DFT results

Within HSE06+D3, orthorhombic Sb₂Se₃ [Pnma] ((010) biaxial strain, ε = -1%) (remark: without LO-TO splitting) is found to have a highest Γ-point phonon frequency of 240 cm-1. Experimentally, Sb2Se3 (Pnma) has a highest zone-centre phonon of 213 cm⁻¹ (at 300 K, by Raman spectroscopy, on a single crystal).
Within HSE, Ag₃SO₄F [P-43m] (at 8 gigapascals) is found to have a volume of 13 Å³ per atom.
Within SevenNet-l3i5 (machine-learned potential), InAlSb2 [R3m] is found to have a volume of 33 Å³ per atom.
Within optPBE-vdW, PdAl2 [Fm-3m] is found to have a heat of formation of -0.6 eV atom⁻¹.
RuRhGa₂ [P4/mmm] was studied in BEEF-vdW, where its minimum optical phonon frequency ω_min at the Γ point (imaginary modes negative) equals 88.11 cm-1.
Within mTASK, SrZnAsI [R-3m] is found to have a directional harmonic mean hole mass ⟨1/mh*⟩⁻¹ of 0.359 m0.
Within GGA-PBEsol, BaCaAg₂Te₂F₂ [P4mm] is found to have a CBM effective mass of 0.22 m0.
Within HSEsol, Hf2Ti2P [P-3m1] is found to have a minimum optical phonon frequency ω_min at the Γ point (imaginary modes negative) of 89.39 cm-1.